Compound  Space group  System  Method  Volume per atom [Å³/atom]  experimental value
V6O13 (hexavanadium tridecaoxide)  Cm  -  r2SCAN  12  V6O13 (Pc): volume = 11.52 Å³/atom (95 K, diffraction)
RbAgC2  P-6m2  -  r2SCAN  33  -
RbNiBr3 (rubidium nickel tribromide)  P6_3/mmc  -  r2SCAN+rVV10  27  -
Li3AlF6 (lithium hexafluoroaluminate)  C2/m  -  r2SCAN  10  -
CuCl (copper(I) chloride)  P-3  -  r2SCAN  20  CuCl (P63mc): volume = 21.25 Å³/atom (diffraction)
MnO6Ra2Re  R-3m  -  r2SCAN  15  -
Mg3Nb6O11  P-3m1  nonmagnetic calculation  PBE  12  Mg3Nb6O11 (P-3m1): volume = 11.80 Å³/atom (diffraction)
Cr2CCl2  P-3m1  -  r2SCAN+rVV10  15  -
Ni3Ta2V  P6_3/mmc  -  r2SCAN  13  -
INi2Te  P4mm  -  r2SCAN  24  -
Mg2Pd3Y  P-3m1  -  r2SCAN  18  -
BiCl3 (bismuth chloride)  Pnma  -  r2SCAN+D4  27  BiCl3 (Pna21): volume = 27.58 Å³/atom (diffraction)
Ta5GaB2  I4/mcm  -  PBE  14  -
K3NiO3  C2/m  -  r2SCAN  17  -
Li2GeO3 (lithium metagermanate)  C2/c  -  r2SCAN  8  Li2GeO3 (Cmc21): volume = 10.66 Å³/atom (diffraction)
FeLiNi2O4  I-4m2  -  r2SCAN+U  9  -
CsF6Hg2K  P6_3/mmc  -  r2SCAN  20  -
CuMoRbS4  I-4  -  r2SCAN+rVV10  25  -
NiSnYb  Pnma  -  r2SCAN  20  volume = 19.56 Å³/atom (diffraction)
MgSnN2  R-3m  -  r2SCAN  11  -
AuCsPd2S4  Cmmm  -  r2SCAN+rVV10  27  -
F5RbTi  Imma  -  r2SCAN+U  16  -
Ni2SiO4 (nickel orthosilicate)  Cmmm  -  r2SCAN+U+rVV10  10  Ni2SiO4 (Pnma): volume = 10.10 Å³/atom (298 K, diffraction)
Cl7SeV3  P3m1  -  r2SCAN+U+rVV10  23  -